Computed values

HSE06 run on SnPtO4, neutral Sn vacancy in a sheet, 36-atom cell (remark: doubtful: two programs disagree under PBEsol) finished: computed width of the largest electronic gap close to E_F = 1.303 eV, net μ_spin per cell = 4 μ_B, maximum site-projected spin moment = 0.462 μ_B
HSE06 run on pyrite-type magnesium dioxide finished: computed width of the largest electronic gap close to E_F = 6.356 eV, computed occupied-unoccupied gap = 6.356 eV; vs experiment: MgO2 (Pa-3): optical gap = 4.41 eV (nanostructure, UV-Vis absorption)
B3PW91 run on orthorhombic ordered In₀.₆₂₅Al₀.₃₇₅Sb (space group Amm2), arsenic substituting for antimony (As_Sb) (site 4 of 6), on 1 of 16 sublattice sites finished: computed width of the largest electronic gap close to E_F = 1.125 eV, computed occupied-unoccupied gap = 1.125 eV
LDA run on monoclinic CdCu₂SiS₂Te₂ (space group C2) finished: computed width of the largest electronic gap close to E_F = 0.428 eV, computed occupied-unoccupied gap = 0.428 eV
r2SCAN+rVV10 run on monoclinic In₃SbS₆ (space group P2₁/m), hafnium substituting for antimony (Hf_Sb), on 1 of 4 sublattice sites finished: computed width of the largest electronic gap close to E_F = 1.099 eV, computed occupied-unoccupied gap = 0.000 eV
PBEsol run on ScOBr, Zr substituting for Sc in a sheet, 1 in 8 finished: computed width of the largest electronic gap close to E_F = 3.153 eV, computed occupied-unoccupied gap = 0.000 eV
DD-r2SCANH run on tetragonal ordered Mg₀.₁₂₅Cd₀.₁₂₅Zn₀.₇₅S (space group P4̄2m) finished: computed width of the largest electronic gap close to E_F = 3.853 eV, computed occupied-unoccupied gap = 3.853 eV
HISS+SOC run on Mg2Cd3ZnTe6 (space group Cm) finished: computed width of the largest electronic gap close to E_F = 2.127 eV, computed occupied-unoccupied gap = 2.127 eV
PBEsol run on orthorhombic Li₃ClI₂ (space group Imm2) finished: computed width of the largest electronic gap close to E_F = 4.058 eV, computed occupied-unoccupied gap = 4.058 eV
PBEsol run on In6P5As (space group P-4m2), C substituting for P (site 2 of 3), 1 in 10 finished: computed width of the largest electronic gap close to E_F = 0.370 eV, computed occupied-unoccupied gap = 0.000 eV
PBEsol run on Ga3AlN4 (space group Fmm2), In substituting for Al, 1 in 4 finished: computed width of the largest electronic gap close to E_F = 1.841 eV, computed occupied-unoccupied gap = 1.841 eV; vs experiment: Al0.25Ga0.75N (alloy): optical gap = 4.2 eV (film, nanostructure, 10 K, approximate absorption edge, waveguide layer in GaN quantum dot heterostructure, photoluminescence excitation)
DD-RSH-CAM run on CuBC4N4 (space group P-43m), Ga substituting for N, 1 in 16 finished: computed width of the largest electronic gap close to E_F = 4.565 eV, computed occupied-unoccupied gap = 4.565 eV, net μ_spin per cell = 2 μ_B, maximum site-projected spin moment = 0.794 μ_B
HSE06 run on monoclinic ordered Sn₀.₅Si₁.₅GeC (space group C2), neutral missing silicon atom (v_Si) (site 2 of 2), simulation box of 32 atoms finished: computed width of the largest electronic gap close to E_F = 0.254 eV, computed occupied-unoccupied gap = 0.000 eV
HSE06 run on cubic double perovskite strontium aluminum tantalate, gold substituting for tantalum (Au_Ta), on 1 of 4 sublattice sites finished: computed width of the largest electronic gap close to E_F = 3.272 eV, computed occupied-unoccupied gap = 3.272 eV
B3PW91 run on trigonal AlLiRb₂H₆ (space group P3̄m1), neutral aluminum-on-lithium antisite defect (Al_Li), simulation box of 60 atoms finished: computed width of the largest electronic gap close to E_F = 2.192 eV, computed occupied-unoccupied gap = 1.363 eV
PBEsol run on trigonal dimagnesium silicate (Mg₂SiO₄) (space group P3̄m1), carbon substituting for oxygen (C_O) (site 1 of 2), on 1 of 24 sublattice sites (remark: doubtful) finished: computed width of the largest electronic gap close to E_F = 1.975 eV; vs experiment: undoped Mg2SiO4 (forsterite, Pnma): band gap = 8.7 eV (300 K, normal-incidence specular reflectance)